DFT results

Calculations on Sc2RuAlO6 (C2/m) (at 12 GPa) with DFT-PBEsol yield an average DOS within approximately ±0.2 eV of the Fermi level of 0.312 states/eV per atom.
Calculations on orthorhombic HfSi (Cmmm) with DFT-PBE yield a volume of 17.8 Å3/atom. In the lab, HfSi (Pnma) shows a volume of 16.97 Å³/atom (diffraction).
Calculations on tetragonal TiTaC2 (P4/mmm) with SevenNet-0 (machine-learned potential) yield a volume of 10.8 Å3/atom.
Calculations on rhombohedral CSi7 (R3) with DFT (LDA) yield an average DOS within approximately ±0.2 eV of the Fermi level of 0.124 states/eV per atom.
Calculations on monoclinic MgHgS10 (C2/m) with DFT (LDA) yield an enthalpy of formation of -0.25 eV atom⁻¹.
Calculations on orthorhombic SmMnB4 (Pbam) with DFT-PBE yield an a-axis length of 5.972 Å, a cell length b of 11.56 Å and a c lattice constant of 3.467 Å. Measurements on it find a = 5.981, b = 11.569, c = 3.474 Å (diffraction, on the paper's own axes).
With DFT-PBEsol, we obtain for BiFeO3 (Pm-3m) a volume of 11.0 Å3/atom. As measured, BiFeO3 (R3c) has a volume of 12.40 Å³/atom (10 K, diffraction).
Calculations on orthorhombic Ga3AlP2As2 (Pmm2) with DFT-PBE yield an a-axis length of 3.978 Å, a cell length b of 3.979 Å, a c lattice constant of 11.23 Å, a ρ of 4.185 g cm⁻³, a nearest-neighbor distance averaged over all atoms of 2.419 Å and a smallest first-neighbour distance of aluminum of 2.399 Å.
Calculations on CaMg2N2 (P-3m1) with DFT-PBE yield a bulk modulus K of 101 GPa.
Calculations on Pd4Se (P-421c) (+1.5% uniaxial strain along [001]) with DFT-PBE yield an average DOS within approximately ±0.2 eV of the Fermi level of 0.492 states/eV per atom, an elastic strain energy of 0.755 meV/atom and a stress along the uniaxial loading direction (positive for tension) of 0.982 GPa.
With DFT-PBEsol, we obtain for cristobalite-type BAsO4 (+1.5% biaxial (110) strain at constant perpendicular cell length) a nearest-neighbor distance averaged over all atoms of 1.516 Å, a smallest first-neighbour distance of oxygen of 1.476 Å and a distance from O to its farthest first-shell neighbor of 1.476 Å.
Calculations on ScAs (Fm-3m) (on the lattice of HoAs) with PW91 yield an average DOS within approximately ±0.2 eV of the Fermi level of 0.129 states/eV per atom.